{"formula": "V2TaWGe8", "sg": "P-1", "xc": "r2SCAN", "mean separation ⟨d⟩ between tungsten and its 10 closest neighbors [Å]": 2.726}
{"formula": "hexagonal InGaO3", "sg": "P63/mmc", "xc": "HSE06", "average volume per atom [A^3/atom]": 11.5, "expt.": "volume 11.42 Å³/atom (diffraction)"}
{"formula": "Cs1 I4 Li2 Rb1", "sg": "Imm2, no. 44", "xc": "PET-OMat-S (machine-learned potential)", "average volume per atom [A^3/atom]": 42.8}
{"formula": "In3AlP3As", "sg": "Amm2", "xc": "HSEsol", "calculated band gap E_g [eV]": 1.65}
{"formula": "Si2 Zr1", "sg": "P6_422, no. 181", "xc": "HSE06", "DOS near E_F (about ±0.2 eV) [states/eV per atom]": 0.326}
{"formula": "Se2 Si1", "sg": "I-42d, no. 122", "case": "+2.4% biaxial strain in the (001) plane", "xc": "PBEsol", "average volume per atom [A^3/atom]": 26.0, "expt.": "unstrained Se2 Si1 (Ibam): volume 28.28 Å³/atom (diffraction)"}
{"formula": "Ge1 O6 Zr2", "sg": "Cm, no. 8", "xc": "r2SCAN+D3(BJ)", "static k value": 21.9}
{"formula": "Li1 Ni1 Te2", "sg": "R-3m, no. 166", "xc": "PBEsol", "θ_D^el [K]": 204.4}
{"formula": "Cd2 Pb4 Se5 Te1", "sg": "P-3m1, no. 164", "case": "+0.75% biaxial strain in the (0001) plane", "xc": "PET-MAD-S 1.6 (machine-learned potential)", "remark": "without LO-TO splitting", "ω_max(Γ) [cm⁻¹]": 152}
{"formula": "TiHfCAs", "sg": "P63mc", "xc": "PBEsol", "formation energy from the elements [eV per atom]": -0.99}
{"formula": "Ni5 Pt1", "sg": "P-6m2, no. 187", "case": "+0.75% biaxial strain in the (0001) plane", "xc": "MEAM (force field)", "average volume per atom [A^3/atom]": 12.0}
{"formula": "H8 Hf3 Zr1", "sg": "I4/mmm, no. 139", "xc": "PBEsol", "formation energy from the elements [eV per atom]": -0.61}
{"formula": "Cd3 S1 Te3 Zn1", "sg": "Pmm2, no. 25", "case": "-1% uniaxial strain along [001]", "xc": "HSE06", "calculated smallest direct gap [eV]": 1.311, "E(ε) − E(0) [meV/atom]": 0.274, "uniaxial stress (tension positive) [GPa]": -0.281}
{"formula": "Cs2KH6N3", "sg": "Cm", "xc": "HISS+SOC", "maximum zone-centre phonon frequency ω_max of the modelled cell [cm⁻¹]": 3589}
{"formula": "Au2 Ga2 La1", "sg": "I4/mmm, no. 139", "xc": "PET-OMat-S (machine-learned potential)", "average volume per atom [A^3/atom]": 21.4}
{"formula": "B6 V2 W1", "sg": "R-3m, no. 166", "xc": "PET-OMat-S (machine-learned potential)", "elastic stiffness coefficient c44 [GPa]": 184.2, "isotropic Poisson ratio (VRH)": 0.201, "longitudinal acoustic velocity (polycrystalline average) [km/s]": 8.231, "speed of sound (shear waves, polycrystal) [km/s]": 5.035, "θ_D^el [K]": 819.9}
{"formula": "Al1 Ga2 P3", "sg": "I-4m2, no. 119", "case": "+3% biaxial strain in the (001) plane", "xc": "r2SCAN", "calculated smallest direct gap [eV]": 1.621}
{"formula": "Al1 Ta2", "sg": "P6_3/mmc, no. 194", "xc": "PBEsol", "remark": "without LO-TO splitting", "ω_max(Γ) [cm⁻¹]": 357}
{"formula": "awaruite (Ni3Fe)", "case": "-3% uniaxial strain along [110]", "xc": "LDA", "DOS near E_F (about ±0.2 eV) [states/eV per atom]": 0.848, "Fermi-surface average of v_F [10⁵ m/s]": 2.595, "spin polarization P close to the Fermi level [%]": -63.04, "highest spin moment of any atom [Bohr magnetons]": 2.693, "E(ε) − E(0) [meV/atom]": 10.42, "uniaxial stress (tension positive) [GPa]": -11.18, "expt.": "unstrained Ni3Fe (Cu3Au type, Pm-3m): ordered moment 2.99 μB (for Fe, ordered state)"}
{"formula": "In3 Ir2 Ta3", "sg": "P-62m, no. 189", "xc": "r2SCAN", "crystal density [g/cc]": 14.47, "average distance from each atom to its closest neighbor [Å]": 2.813, "length of lattice vector a [Å]": 7.606, "c [Å]": 2.914, "Ta-site bond length averaged over the 12 nearest neighbours [Å]": 2.925}
{"formula": "In4 O8 Sn1", "sg": "C2/m, no. 12", "xc": "HSE06", "calculated smallest direct gap [eV]": 2.751}
{"formula": "Ni2AuAg", "sg": "Fm-3m", "xc": "MACE-MPA-0 (machine-learned potential)", "average volume per atom [A^3/atom]": 14.5}
{"formula": "As1 Sb3 Y4", "sg": "Cmmm, no. 65", "xc": "LAK", "DOS near E_F (about ±0.4 eV) [states/eV per atom]": 0.121}
{"formula": "Sr3ZnN2O", "sg": "P4/mmm", "xc": "vdW-DF3-opt1", "conduction-band effective mass [m_0]": 0.54}
{"formula": "Al1 Ca2 Ga3", "sg": "Cm, no. 8", "xc": "LDA", "formation energy from the elements [eV per atom]": -0.57}
{"formula": "Ge2 W1", "sg": "P6_222, no. 180", "xc": "r2SCAN", "crystal density [g/cc]": 12.09, "average distance from each atom to its closest neighbor [Å]": 2.649, "length of lattice vector a [Å]": 4.809, "c [Å]": 6.772, "W-site bond length averaged over the 10 nearest neighbours [Å]": 2.726, "expt.": "Ge2 W1 (MoSi2 type, I4/mmm): density 12.1 g/cm³ (X-ray density, Ge-rich limit of homogeneity range, X-ray powder diffraction)"}
{"formula": "Cu2Ag3", "sg": "C2/m", "xc": "r2SCAN", "average volume per atom [A^3/atom]": 15.0}
{"formula": "Lu2 Ni3 Ru1", "sg": "R-3m, no. 166", "case": "-3.6% biaxial strain in the (10-10) plane", "xc": "r2SCAN", "remark": "without LO-TO splitting", "ω_max(Γ) [cm⁻¹]": 319}
{"formula": "Ag1 Cu1 Ga2 O4", "sg": "P-6m2, no. 187", "xc": "mBEEF", "calculated smallest direct gap [eV]": 1.593}
{"formula": "Cd2 Pd1", "sg": "I4/mcm, no. 140", "xc": "LDA", "remark": "doubtful: it includes the strain energy of another functional's geometry", "formation energy from the elements [eV per atom]": -0.25}
{"formula": "ZrIrCoAl", "sg": "F-43m", "xc": "HISS", "calculated band gap E_g [eV]": 0.00}
{"formula": "Na2LaBiTeS3", "sg": "Pm", "case": "+1% uniaxial strain along [001]", "xc": "GW (G0W0@r2SCAN)", "calculated band gap E_g [eV]": 2.77}